Y₃AsSb₂ (Fmmm) was studied in PBEsol, where its bulk elastic modulus equals 70 GPa.
Within MVS, the (010) surface of Sr2FeO3 (Immm) (7.6 Å film) (remark: doubtful: the gap is so narrow that the bands may be crossed or inverted) is found to have a theoretical bandgap energy of 0.08 eV.
Within vdW-DF2, intermetallic VZnPt₇ (Imm2) is found to have a DOS near EF (about ±0.4 eV) of 0.787 states/eV per atom.
Nb₃MoN₄ (niobium molybdenum nitride) (P6̄m2) was studied in r2SCAN, where its formation enthalpy equals -1.07 eV/atom.
The (11-20) surface of Co2AgCu (R3m) (5.2 Å film) was studied in HSE12s (remark: doubtful: it includes the strain energy of another functional's geometry), where its γ_surf equals 0.97 J m⁻².
A neutral In vacancy (site 2 of 5) in In5NP4 (Cm) (30-atom cell) was studied in r2SCAN (remark: doubtful: the moment doesn't fit the electron count, so bands are partly filled on this k-mesh), where its total spin magnetic moment of the cell equals 0.778 μB and its maximum local spin moment equals 0.174 μB.
Within HSE06, the (101) surface of BaScAs (P4/nmm) (11.9 Å film) is found to have a DOS near EF (about ±0.2 eV) of 0.767 states/eV per atom.
Within GFN1-xTB (tight binding), SnSi5C6 (R3) is found to have a bulk elastic modulus of 192 GPa.
A tin dopant on an indium site (Sn_In) in intermetallic Ag₅ZnIn (P4/mmm) (1 in 4) was studied in PBEsol, where its DOS near EF (about ±0.4 eV) equals 0.338 states/eV per atom.
intermetallic MnPd₅ (C2/m) was studied in BLYP (remark: not the ground state; doubtful: it includes the strain energy of another functional's geometry), where its formation enthalpy equals -0.12 eV/atom.
Within PET-OMat-S (machine-learned potential), the (100) surface plane of CeRuSi₃ (cerium ruthenium silicide) (I4mm) (4.1 Å film) is found to have a γ_surf of 1.28 J m⁻².
The (110) surface of CrIrAl2 (Fm-3m) (8.5 Å film) was studied in BEEF-vdW, where its total magnetic moment per atom equals 0.84 μ_B/atom.
Within r2SCAN, neutral cobalt on the iron site (Co_Fe) (site 2 of 4) in intermetallic CoFe (P4mm) (32-atom cell, Co-rich) is found to have a formation energy E_f of 0.20 eV.
Within r2SCAN, LaPtGe₃ (lanthanum platinum germanide) (Fmm2) is found to have a length of lattice vector a of 6.403 angstrom, a cell parameter along the b axis of 6.411 angstrom, a lattice parameter c of 9.880 angstrom, a density of 9.039 g cm⁻³, an average nearest-neighbour interatomic distance of 2.638 angstrom and an average distance between Ge and its 4 nearest neighbours of 2.598 angstrom.
Within PBEsol, the (112̄0) surface plane of CsLiZrF₆ (cesium lithium zirconium fluoride) (P312) (5.5 Å film) is found to have an ionization energy of 9.03 eV.
K₂PbSeTe (P2₁/m) was studied in PBEsol, where its transverse acoustic velocity vT in polycrystalline form equals 1.208 km s⁻¹ and its θD from the mean sound velocity equals 117.5 K.
Experimentally, MnTe2 (Pa-3) has an ordered moment of 4.28 μB (for Mn, 4 K, neutron diffraction). MnTe2 (P-3m1) was studied in HSE06, where its maximum local spin moment equals 4.021 μB.
Mg₂SbPO₆ (Cmcm) was studied in PBEsol, where its hole effective mass mh* harmonically averaged over directions equals 2.371 m_e.
intermetallic Co₃Pd (I4/mmm) was studied in PBEsol, where its DOS near EF (about ±0.2 eV) equals 1.045 states/eV per atom, its average Fermi velocity equals 3.175 10⁵ m/s, its spin polarization around the Fermi energy equals -72.63 % and its maximum local spin moment equals 1.777 μB.
Within PBEsol, BaSr₂TiAl₂O₉ (P3̄m1) is found to have an energy relative to the composition-weighted average of Sr₃TiAl₂O₉ and Ba₃TiAl₂O₉ in their P3̄m1 forms of 6.547 meV/atom.
A sheet of Bi3InSb2Te9 (Cm) (2 layers) was studied in r²SCAN+D3(BJ)+SOC (remark: doubtful), where its ionization energy equals 5.19 eV.
Sc₃GeN (P4/mbm) was studied in r2SCAN, where its formation enthalpy equals -1.32 eV/atom.
B2 GdAl (Pm-3m) was studied in HSE06, where its DOS near EF (about ±0.2 eV) equals 0.249 states/eV per atom, its spin polarization around the Fermi energy equals 1.77 % and its maximum local spin moment equals 6.934 μB.
V substituting for Te in Ag2TeSe4 (Pbam) (1 in 4) was studied in HSE06 (remark: doubtful: it includes the strain energy of another functional's geometry), where its ΔE_sub equals -3.41 eV.
Experimentally, undoped Sr2SnO4 (Cmce) has an optical gap of 4.6 eV (roughly, at an unstated temperature, by optical absorption). Within B1WC, Ga substituting for Sn in Sr2SnO4 (Cmce) (1 in 4) is found to have a theoretical largest energy gap near the Fermi level of 3.716 eV, a total spin magnetic moment of the cell of 1 μB and a maximum local spin moment of 0.253 μB.
Within PBEsol, ordered PbS₀.₅Se₀.₂₅Te₀.₂₅ (P1̄) is found to have a theoretical largest energy gap near the Fermi level of 0.274 eV and a theoretical energy gap between occupied and unoccupied states of 0.274 eV.
In the lab, SrIn2O4 (tunnel structure, Pnma) shows a band gap of 3.6 eV. Within evGW0@PBEsol, SrIn2O4 (P21/m) is found to have a theoretical bandgap energy of 3.56 eV.
Within HSE06, an arsenic dopant on a germanium site (As_Ge) (site 3 of 4) in GeSiC (P1) (1 in 8) (remark: doubtful) is found to have a ΔE_sub of 0.54 eV.
As measured, BaMg2Bi2 (Al2CaSi2 type, P-3m1) has a density of 5.95 g/cm³ (X-ray density). Within HSE06, intermetallic BaMg₂Bi₂ (I4/mmm) is found to have a length of lattice vector a of 4.646 angstrom, a lattice parameter c of 15.03 angstrom, a density of 6.183 g cm⁻³, an average nearest-neighbour interatomic distance of 3.128 angstrom and a shortest interatomic distance d_min of 2.958 angstrom.
Within LDA, a germanium dopant on a gallium site (Ge_Ga) in L21 VFe₂Ga (1 in 8) is found to have a theoretical energy gap between occupied and unoccupied states of 0.000 eV.
A manganese dopant on a nickel site (Mn_Ni) in intermetallic WNiAl₂ (Fm3̄m) (12.5% Mn) was studied in r2SCAN (remark: doubtful), where its total spin magnetic moment of the cell equals 7.348 μB.
Within r2SCAN, a neutral vacant aluminum site (Va_Al) (9-fold site) in intermetallic BaPtAl₆ (P4/mmm) (32-atom cell) is found to have a mean outward displacement of first-shell atoms from the defect site of -0.024 angstrom and a maximum atomic displacement in the host lattice of 0.230 angstrom.